{"compound": "alpha-hafnium metal", "system": "at 4.5 GPa", "method": "DFT (PBEsol)", "a-axis lattice constant [Å]": 3.115, "lattice constant c [Å]": 4.942, "D_calc [g/cm^3]": 14.28, "average nearest-neighbor distance [Å]": 3.056, "shortest center-to-vertex distance in the Hf coordination polyhedron [Å]": 3.056, "distance from Hf to its farthest first-shell neighbor [Å]": 3.115, "experiment": "Hf (P63/mmc) at ambient pressure: a = 3.195, c = 5.051 Å; Hf (hcp, P63/mmc) at ambient pressure: density 13.31 g/cm³"}
{"compound": "LuCu2Si2", "space_group": "I4/mmm", "system": "on the lattice of CaCu2Si2", "method": "r2SCAN meta-GGA", "density of states within about 0.2 eV of the Fermi energy [states/eV per atom]": 0.230}
{"compound": "InVNAs", "space_group": "R3m", "method": "DFT-LDA", "remark": "doubtful: it includes the strain energy of another functional's geometry", "formation enthalpy [eV/atom]": -0.3}
{"compound": "2H-SiC", "space_group": "P63mc", "system": "-1.6% biaxial strain in the (11-20) plane", "method": "PBE+D4", "V/N [Å³/atom]": 10, "experiment": "unstrained SiC (P63mc): volume 10.34 Å³/atom (diffraction)"}
{"compound": "hcp rhenium", "system": "at 4 GPa", "method": "DFT (PBE)", "V/N [Å³/atom]": 15, "experiment": "Re (P63/mmc) at ambient pressure: volume 14.71 Å³/atom (diffraction)"}
{"compound": "InBPSb", "space_group": "R3m", "method": "TPSS", "electron effective mass m* [mₑ]": 0.31}
{"compound": "GaBNP", "space_group": "P3m1", "system": "-1.5% biaxial strain in the (0001) plane", "method": "DFT (PBEsol)", "longitudinal wave velocity of the polycrystalline aggregate [km/s]": 8.743, "vt (polycrystal) [km/s]": 5.193, "elastic Debye temperature θD [K]": 760.5}
{"compound": "SrZn₂P₂", "space_group": "P3̄m1", "method": "HSEsol", "calculated smallest direct gap [eV]": 1.772, "experiment": "smallest direct gap 1.89 eV (powder, diffuse reflectance)"}
{"compound": "TiCoCu2", "space_group": "P4mm", "method": "DFT (PBEsol)", "softest optical mode frequency at q = 0 (negative if unstable) [cm^-1]": 156.3}
{"compound": "Al₂Cu", "space_group": "Immm", "method": "DFT (PBEsol)", "density of states within about 0.2 eV of the Fermi energy [states/eV per atom]": 0.340, "mean Fermi velocity ⟨vF⟩ [10⁵ m/s]": 10.84, "G_VRH [GPa]": 32.20, "polycrystalline Young's modulus (Hill) [GPa]": 87.88, "ν (Hill average)": 0.364, "longitudinal wave velocity of the polycrystalline aggregate [km/s]": 5.745, "experiment": "Al2Cu (I4/mcm): shear modulus 41.4 GPa (4.2 K, ultrasonic pulse-echo), Young's modulus 103 GPa, Poisson's ratio 0.34"}
{"compound": "delafossite AgRhO₂", "space_group": "R3̄m", "method": "DFT (PBE)", "remark": "without LO-TO splitting", "ω_max(Γ) [cm^-1]": 580}
{"compound": "antifluorite dirubidium telluride", "method": "GW (G0W0@PBE)", "calculated smallest direct gap [eV]": 3.626}